Calculated properties

formula, symmetry, case, functional, remark, result, experiment
NbZrW2C4, P2/m, -, OFR2, doubtful: it includes the strain energy of another functional's geometry, E_form -0.4 eV atom⁻¹, -
CsVBr6, F-43m, -, rSCAN, -, E_form -1.2 eV atom⁻¹, -
In6WO12, R-3, under biaxial strain of +2.4% in the (10-10) plane, MACE-MPA-0 (machine-learned potential), -, volume per atom 13 Å3/atom, unstrained In6WO12 (R-3): volume = 12.19 Å³/atom (diffraction)
L12 Pt3Sn, -, shear strain of +3.6% between the [110] and [001] directions, LDA, -, "near-Fermi-level density of states (DOS, window half-width ≈ 0.2 eV) 0.305 states/eV per atom; mean Fermi speed 3.086 10⁵ m/s; E_strain 5.033 meV/atom; shear stress component 2.916 GPa", -
SrK6F8, R-3, -, r²SCAN, -, volume per atom 19 Å3/atom, -
AlGaP2Te4Se4, P1, "ε = +1% along [100], all other strain components zero", PBEsol, -, theoretical minimum direct band gap 0.575 eV, -
Li2RaPbSe4, I-42m, -, HSE06, -, theoretical band gap 1.7 eV, -
MgGeO3, Pbca, -, rigid-ion Morse (force field), -, lowest optical-branch frequency at the BZ center (negative for an imaginary mode) 46.98 cm⁻¹, -
CdSn4S2Te3, I4/mmm, -, PET-MAD-S 1.6 (machine-learned potential), without LO-TO splitting, maximum zone-center phonon frequency (no LO-TO splitting) 174 cm⁻¹, -
TiPd2In, P4/mmm, -, r2SCAN+SOC, -, E_form -0.6 eV atom⁻¹, -
KAlSe2, I-42d, 8 GPa, evGW@r2SCAN, -, theoretical minimum direct band gap 4.825 eV, -
W3MoO12, I4mm, under biaxial strain of -2% in the (110) plane, PBEsol, -, volume per atom 14 Å3/atom, -
Er2NO, R-3m, -, SevenNet-l3i5 (machine-learned potential), not the ground state, volume per atom 14 Å3/atom, -
LaAlBi2, P6/mmm, -, MACE-MPA-0 (machine-learned potential), -, E_form -0.5 eV atom⁻¹, -
SnS2, R-3m, +1.2% strain applied along the [1-100] axis, B1WC, -, theoretical band gap 2.1 eV, "unstrained SnS2 (P-3m1): band gap = 2.28 eV (single crystal, 300 K, indirect, XPS and IPES)"
Ti5In, Cmmm, "ε = +1.5% along [010], all other strain components zero", mBEEF, -, theoretical band gap 0.0 eV, -